DFT results

We ran hybrid DFT (HSE06) on cubic KTaO$_{3}$ and found that its optical permittivity ε$_{opt}$ is 4.53, its refractive index is 2.13, its double refraction is 0.000, its normal-incidence reflectivity from ε$_{∞}$ is 0.130 and its electronic polarizability volume is 8.20 Å³ per formula unit. Measurements on KTaO3 (Pm-3m) find an electronic permittivity of 4.3 (single crystal, infrared reflectivity) and a refractive index of 2.24 (cubic perovskite, single crystal, paraelectric phase).
When monoclinic BiCuF$_{5}$ in C2/c, #15 is calculated with hybrid DFT (HSE06), the optical permittivity ε$_{opt}$ is 2.62, the refractive index is 1.62, the double refraction is 0.104, the normal-incidence reflectivity from ε$_{∞}$ is 0.056 and the electronic polarizability volume is 9.05 Å³ per formula unit.
When monoclinic BaMgCrF$_{7}$ in P2$_{1}$/c, #14 is calculated with r2SCAN+U and HSE06, the optical permittivity ε$_{opt}$ is 2.31, the phonon contribution to the static permittivity is 5.42, the refractive index is 1.52, the double refraction is 0.014, the normal-incidence reflectivity from ε$_{∞}$ is 0.043 and the electronic polarizability volume is 9.36 Å³ per formula unit.
We ran hybrid DFT (HSE06) on Sr3FeSbO7 in I4mm and found that its optical permittivity ε$_{opt}$ is 3.91, its refractive index is 1.98, its double refraction is 0.049, its normal-incidence reflectivity from ε$_{∞}$ is 0.108 and its electronic polarizability volume is 19.3 Å³ per formula unit.
When orthorhombic LaCrGeO$_{5}$ in Pbam, #55 is calculated with hybrid DFT (HSE06), the optical permittivity ε$_{opt}$ is 4.10, the refractive index is 2.03, the double refraction is 0.078, the normal-incidence reflectivity from ε$_{∞}$ is 0.115 and the electronic polarizability volume is 11.6 Å³ per formula unit.
When triclinic ZnSc$_{2}$VO$_{6}$ in P1, #1 is calculated with hybrid DFT (HSE06), the optical permittivity ε$_{opt}$ is 4.54, the refractive index is 2.13, the double refraction is 0.105, the normal-incidence reflectivity from ε$_{∞}$ is 0.130 and the electronic polarizability volume is 14.1 Å³ per formula unit.
When tetragonal Sr$_{5}$Se$_{4}$S in I4/mmm, #139 is calculated with r2SCAN and r2SCAN+rVV10, the optical permittivity ε$_{opt}$ is 4.64, the phonon contribution to the static permittivity is 5.70, the refractive index is 2.15, the double refraction is 0.002, the normal-incidence reflectivity from ε$_{∞}$ is 0.134 and the electronic polarizability volume is 38.9 Å³ per formula unit.
We ran hybrid DFT (HSE06) on monoclinic CuV$_{2}$O$_{6}$ in C2/c, #15 and found that its optical permittivity ε$_{opt}$ is 4.21, its refractive index is 2.05, its double refraction is 0.102, its normal-incidence reflectivity from ε$_{∞}$ is 0.119 and its electronic polarizability volume is 14.5 Å³ per formula unit.
When monoclinic In$_{3}$AsSe$_{3}$ in Cm, #8 is calculated with hybrid DFT (HSE06), the optical permittivity ε$_{opt}$ is 7.46, the refractive index is 2.73, the double refraction is 0.076, the normal-incidence reflectivity from ε$_{∞}$ is 0.215 and the electronic polarizability volume is 33.3 Å³ per formula unit.
We ran hybrid DFT (HSE06) on beta-KSiH$_{3}$ in Pnma, #62 and found that its optical permittivity ε$_{opt}$ is 3.53, its refractive index is 1.88, its double refraction is 0.103, its normal-incidence reflectivity from ε$_{∞}$ is 0.093 and its electronic polarizability volume is 8.74 Å³ per formula unit.
When orthorhombic YAgSnS$_{4}$ in Imma, #74 is calculated with hybrid DFT (HSE06), the optical permittivity ε$_{opt}$ is 6.53, the refractive index is 2.55, the double refraction is 0.030, the normal-incidence reflectivity from ε$_{∞}$ is 0.191 and the electronic polarizability volume is 25.9 Å³ per formula unit.
We ran DFT (r2SCAN) on corundum-type Mg$_{4}$Nb$_{2}$O$_{9}$ and found that its optical permittivity ε$_{opt}$ is 3.80, its phonon contribution to the static permittivity is 9.39, its refractive index is 1.95, its double refraction is 0.019, its normal-incidence reflectivity from ε$_{∞}$ is 0.104 and its electronic polarizability volume is 18.6 Å³ per formula unit.
When monoclinic PbTiO$_{3}$ in P2/c, #13 is calculated with hybrid DFT (HSE06), the optical permittivity ε$_{opt}$ is 4.23, the refractive index is 2.06, the double refraction is 0.167, the normal-incidence reflectivity from ε$_{∞}$ is 0.120 and the electronic polarizability volume is 10.6 Å³ per formula unit. As measured, PbTiO3 (P4mm) has an electronic permittivity of 7 (300 K) and a refractive index of 2.6977 (at 589 nm).
When monoclinic KYb(BH$_{4}$)$_{4}$ in C2/c, #15 is calculated with hybrid DFT (HSE06), the optical permittivity ε$_{opt}$ is 2.28, the refractive index is 1.51, the double refraction is 0.002, the normal-incidence reflectivity from ε$_{∞}$ is 0.041 and the electronic polarizability volume is 17.7 Å³ per formula unit.
We ran DFT (r2SCAN) on monoclinic RbZn$_{4}$(BO$_{3}$)$_{3}$ in P2/c, #13 and found that its optical permittivity ε$_{opt}$ is 2.80, its phonon contribution to the static permittivity is 4.60, its refractive index is 1.67, its double refraction is 0.082, its normal-incidence reflectivity from ε$_{∞}$ is 0.063 and its electronic polarizability volume is 19.4 Å³ per formula unit.
We ran hybrid DFT (HSE06) on hexagonal K$_{6}$InTe$_{4}$Cl in P6$_{3}$mc, #186 and found that its optical permittivity ε$_{opt}$ is 3.92, its refractive index is 1.98, its double refraction is 0.019, its normal-incidence reflectivity from ε$_{∞}$ is 0.108 and its electronic polarizability volume is 51.5 Å³ per formula unit.